DFT results

| formula | symmetry | system | functional | remark | result | expt. |
|---|---|---|---|---|---|---|
| 2H-WSe2 | P63/mmc | +3% biaxial strain in the (0001) plane | r2SCAN+rVV10 | - | lattice constant a 3.399 Å; lattice constant c 12.98 Å; density 8.743 g/cm³; mean distance to the nearest neighbour 2.552 Å; shortest distance from Se to its first shell of neighbours 2.552 Å; longest distance from Se to its first shell of neighbours 2.552 Å | unstrained WSe2 (2H hexagonal, P63/mmc): a = 3.282, c = 12.96 Å (quoted from earlier work); unstrained WSe2 (hexagonal, P63/mmc): density = 9.2 g/cm³ (298 K) |
| Tl2Ga2S3Te | P3m1 | at 1 GPa | GW (G₀W₀@PBE) | - | calculated band gap 0.28 eV | - |
| Ca3Se2Te | No. 164 | at 1 GPa | HSE | - | calculated band gap 2.30 eV | - |
| magnesium titanium oxide MgTiO3 | No. 36 | - | GGA-PBEsol | without LO-TO splitting | top optical phonon 735 cm-1 | MgTiO3 (R-3): highest zone-centre phonon = 714 cm⁻¹ (powder, 293 K, Raman spectroscopy) |